First-principles data

compound	system	functional	remark	ω<sub>max</sub>(Γ) [cm⁻¹]	measured
cubic perovskite barium zirconium oxide	uniaxial strain ∥ [001]: +2%, transverse dimensions constant	r2SCAN meta-GGA	without LO-TO splitting	485	unstrained BaZrO3 (cubic perovskite, Pm-3m): highest zone-centre phonon 520 cm⁻¹ (ceramic, IR spectroscopy)